Y3TaO7 in C2221 was studied in DFT (PBEsol), where its atomic volume equals 13.1 Å^3/atom. Experiment gives it a volume of 13.17 Å³/atom (diffraction).
Within DFT (PBE), TiFe₆Ge₆ in P6/mmm is found to have a formation energy of -0.22 eV per atom.
CdSn₂ZnO₄ in P4mm (pressurized to 3 GPa) was studied in rev-vdW-DF2, where its lattice parameter a equals 3.955 angstrom, its cell parameter along the c axis equals 15.49 angstrom, its theoretical density equals 6.569 g/cc and its average nearest-neighbor distance equals 2.163 angstrom.
Te5Se7 in P1 (+2% biaxial strain in the (001) plane) was studied in r2SCAN+D3(BJ), where its energy difference ΔE with respect to the unstrained lattice equals 3.057 meV per atom and its mean in-plane stress σ∥ (positive = tensile) equals 0.842 GPa.